formula; space group; system; method; remark; result; expt.
NbVN2 (niobium vanadium nitride); No. 44; -; GGA-PBEsol; -; formation enthalpy -1.34 eV atom⁻¹; -
InAlN2 (indium aluminum nitride); No. 187; -; GW (G0W0@PBE); -; computed minimum vertical band gap 1.708 eV; Al0.5In0.5N (alloy, wurtzite, P63mc): optical gap = 2.56 eV (film, sputtered on sapphire, degenerate n-type 10^20-10^21 cm-3, Burstein-Moss shifted)
Ti5C2N3; No. 12; biaxial ε_∥ = +1.5%, (001) plane; GGA-PBE; -; computed band gap 0.00 eV; -
TiS2; P-3m1; +1.5% biaxial strain in the (0001) plane; DFT-LDA; doubtful; density of electronic states g(E) within roughly 0.2 eV on either side of the Fermi level 0.195 states/eV per atom; -
AlIn2P2As; No. 156; -; GGA-PBE; -; computed band gap 0.70 eV; -
Sn3Sb2Te6; No. 12; under biaxial strain of +1.5% in the (010) plane, other dimensions fixed; GGA-PBEsol; -; "nearest-neighbor distance averaged over all atoms 3.059 Å; d_min(Te–first shell) 3.028 Å; maximum distance from Te to its first-shell neighbors 3.208 Å"; -
Bi2Te3; -; sheet, -1% biaxial strain in its plane; MS2; -; electron affinity (EA) 4.24 eV; -
Sn2MgSSe2; No. 164; -; PET-OMat-S (machine-learned potential); -; lowest optical phonon frequency at Γ (imaginary shown as negative) 42.80 1/cm; -
intermetallic Nb3Pt2Al7; No. 69; cell parameters taken from Nb3Ni2Al7; r²SCAN+rVV10; -; computed band gap 0.00 eV; -
beta-Ag2Se; -; biaxial ε_∥ = -0.75%, (001) plane; GGA-PBEsol; -; "strain energy 0.403 meV/atom; direction-averaged in-plane stress σ_ip (positive for tension) -0.426 GPa"; -
B2NP; P-6m2; -; MACE-MPA-0+D3(BJ) (machine-learned potential); doubtful: it relaxed to a cell whose proportions differ from the given one's by over 8%; lowest optical phonon frequency at Γ (imaginary shown as negative) -196.0 1/cm; -
GaInSeTe; No. 69; -; MACE-MPA-0 (machine-learned potential); -; formation enthalpy -0.41 eV atom⁻¹; -
GaAl3O6 (gallium aluminum oxide); No. 146; -; PET-MAD-S 1.6 (machine-learned potential); -; V/N 8.8 Å3/atom; -
Ba3Sn2TiO9 (barium tin titanium oxide); No. 123; under biaxial strain of +1.6% in the (100) plane, other dimensions fixed; r²SCAN; -; "hole conductivity effective mass (directional harmonic mean) 1.808 m0; strain energy 7.558 meV/atom; direction-averaged in-plane stress σ_ip (positive for tension) 5.757 GPa"; -
L12 FeNi3; -; biaxial ε_∥ = -4.5%, (001) plane; r²SCAN; -; magnetic moment 1.29 μ_B/atom; unstrained FeNi3 (Pm-3m): saturation moment per atom = 1.183 μB (magnetic induction)
Co3PdGe2Si2; No. 6; -; SevenNet-l3i5 (machine-learned potential); doubtful: it relaxed to a cell whose proportions differ from the given one's by over 8%; "G_H 39.74 GPa; Hill-averaged Young's modulus 109.2 GPa"; -
argutite (GeO2); -; Pnnm before geometry optimization; PBE+D3; -; computed band gap 1.38 eV; band gap = 4.68 eV (rutile, 10 K, optical absorption)
AlBi2FeO6 (aluminum bismuth iron oxide); No. 146; -; PET-OMat-S (machine-learned potential); -; V/N 12.1 Å3/atom; -
NaMgAlS3 (sodium magnesium aluminum sulfide); No. 15; -; r²SCAN; -; avg. 1NN shell distance (S site) 2.166 Å; -
Sn2GeSi5; No. 8; under uniaxial strain of +2.4% in the [001] direction; GGA-PBEsol; -; V/N 23.8 Å3/atom; -
ReTe2 (rhenium telluride); -; isolated sheet; revPBE; -; computed band gap 0.00 eV; -
CaK2C2O6; No. 166; under uniaxial strain of +4.5% in the [1-100] direction, other dimensions fixed; HSE06@PBE; -; computed minimum vertical band gap 6.301 eV; -
intermetallic CoTl3; No. 136; -; MS2; doubtful: it includes the strain energy of another functional's geometry; formation enthalpy 0.22 eV atom⁻¹; -
MgCu3O4 (magnesium copper oxide); No. 215; at 4 GPa; GGA-PBE; -; "lattice parameter a 4.516 Å; mass density 5.028 g/cm^3; nearest-neighbor distance averaged over all atoms 1.954 Å; d_min(O–first shell) 1.953 Å; maximum distance from O to its first-shell neighbors 1.964 Å; (V − V_0)/V_0 -2.846 %"; -
CuAlI4 (copper aluminum iodide); -; isolated sheet, biaxial strain ε_∥ = +0.5%; PBE+D3(BJ); without LO-TO splitting; maximum zone-center phonon frequency (no LO-TO splitting) 299 1/cm; -
intermetallic Ag2CuSn; No. 156; at 10 GPa; PET-MAD-S 1.6 (machine-learned potential); -; V/N 16.4 Å3/atom; -
Ba2FeReO6; I4/mmm; -; PBE+U; -; "lattice parameter a 5.841 Å; lattice parameter c 8.098 Å"; -
Cu4O2SeS; No. 3; biaxial ε_∥ = -2.25%, (001) plane; r²SCAN; -; density of electronic states g(E) within roughly 0.2 eV on either side of the Fermi level 0.417 states/eV per atom; -
SnSi2O6; C222; -; PET-OMat-S+D3(BJ) (machine-learned potential); -; V/N 16.2 Å3/atom; -
SrPbHfTiO6; Pmm2; -; GGA-PBEsol; -; "lattice parameter a 5.619 Å; lattice constant b 5.642 Å; lattice parameter c 4.146 Å; mass density 7.798 g/cm^3; nearest-neighbor distance averaged over all atoms 2.057 Å; d_min(Sr–first shell) 2.633 Å"; -
SnSi7C8; No. 160; under uniaxial strain of -0.5% in the [0001] direction; GFN1-xTB (tight binding); -; computed minimum vertical band gap 2.360 eV; -
Ge2SnTiO6; No. 99; -; MACE-MPA-0 (machine-learned potential); -; lowest optical phonon frequency at Γ (imaginary shown as negative) -122.5 1/cm; -